Calculated properties

In experiments on MnO (manganosite, Fm-3m), the bulk modulus is 153 GPa (single crystal, 298 K, adiabatic). We ran DFT-r2SCAN on MnO (space group C2/c) and found that its compression modulus is 131 GPa.
Measurements on LuPO4 (I41/amd) find a bulk modulus of 169.3 GPa (Hill average of elastic constants measured by Brillouin scattering). When zircon-type LuPO4 (space group I4_1/amd) is calculated with DFT-r2SCAN, the compression modulus is 163 GPa.
When MnCo2AlGe2 (space group P-3m1) is calculated with DFT-r2SCAN, the compression modulus is 101 GPa.
When LiCuO2 (space group I4_1/a) is calculated with r2SCAN+U, the compression modulus is 97 GPa.
When Sr2Al2TiO7 (space group P-42_1m) is calculated with DFT-r2SCAN, the compression modulus is 96 GPa.
When NaLaMgWO6 (space group Pc) is calculated with DFT-r2SCAN, the compression modulus is 141 GPa.
We ran DFT-r2SCAN on K3AlF6 (space group Fm-3m) and found that its compression modulus is 46 GPa.
When Zr2Ir3Pt3 (space group Pmmm) is calculated with DFT-r2SCAN, the compression modulus is 267 GPa.
When Mn2SiO6 (space group P42/mnm) is calculated with r2SCAN+U, the compression modulus is 268 GPa.
Experiment gives FeSe2 (Pnnm) a bulk modulus of 114.1 GPa (marcasite-type orthorhombic, single crystal, 300 K, single-crystal X-ray microdiffraction in diamond anvil cell). We ran DFT-PBEsol on ferroselite (FeSe2) and found that its compression modulus is 139 GPa.
We ran r2SCAN+rVV10 on BaCa2P2 (space group P-3m1) and found that its compression modulus is 44 GPa.
We ran DFT-r2SCAN on RuWO4 (space group P21) and found that its compression modulus is 253 GPa.
In experiments on CaCO3 (R-3c), the bulk modulus is 67 GPa (powder, synchrotron X-ray diffraction to 1.75 GPa). When CaCO3 (space group P-1) is calculated with DFT-r2SCAN, the compression modulus is 64 GPa.
When HfMoN (space group P4/nmm) is calculated with DFT-r2SCAN, the compression modulus is 268 GPa.
We ran r2SCAN+rVV10 on Cs3(AsF6)F (space group P4/mbm) and found that its compression modulus is 29 GPa.
When HgAuTe2 (space group P2_1/c) is calculated with r2SCAN+rVV10, the compression modulus is 35 GPa.